Calculated properties

PET-OMat-S (machine-learned potential) run on cubic SrLaNi2S6 (Fm-3m, #225) finished: B_0 = 84 GPa
rigid-ion Morse (force field) run on tetragonal BST50 (BaSrTi2O6) (P4/mmm, #123), ε_[001] = +0.75%, uniaxial finished: elastic strain energy = 0.309 meV atom⁻¹, uniaxial normal stress (compression negative) = 1.068 GPa
r²SCAN run on tetragonal ZrTaC2 (P4/mmm, #123) finished: electronic DOS in a window of about ±0.2 eV centered on the Fermi energy = 0.269 states/eV per atom, average Fermi velocity = 8.005 10⁵ m/s
LDA run on cubic LaAg (Pm-3m, #221) finished: volume = 25.5 Å³/atom [measured: volume 26.58 Å³/atom (diffraction)]
MACE-MPA-0 (machine-learned potential) run on tetragonal Pd4SiGe3 (I4mm, #107), under uniaxial strain of -2.4% in the [100] direction, other dimensions fixed finished: elastic strain energy = 5.141 meV atom⁻¹, uniaxial normal stress (compression negative) = -4.615 GPa
MACE-MPA-0 (machine-learned potential) run on cubic CuInIr4O8 (F-43m, #216), under uniaxial strain of +2.4% in the [110] direction, other dimensions fixed finished: elastic strain energy = 3.306 meV atom⁻¹, uniaxial normal stress (compression negative) = 3.505 GPa
LAK run on Al4PAs3 (Pmm2), +3% biaxial strain in the (001) plane finished: volume = 23.5 Å³/atom
HSE06@PBE run on trigonal PbSiC2 (P3m1, #156), ε_biax = -1% in the (0001) plane finished: calculated minimum direct energy gap = 1.311 eV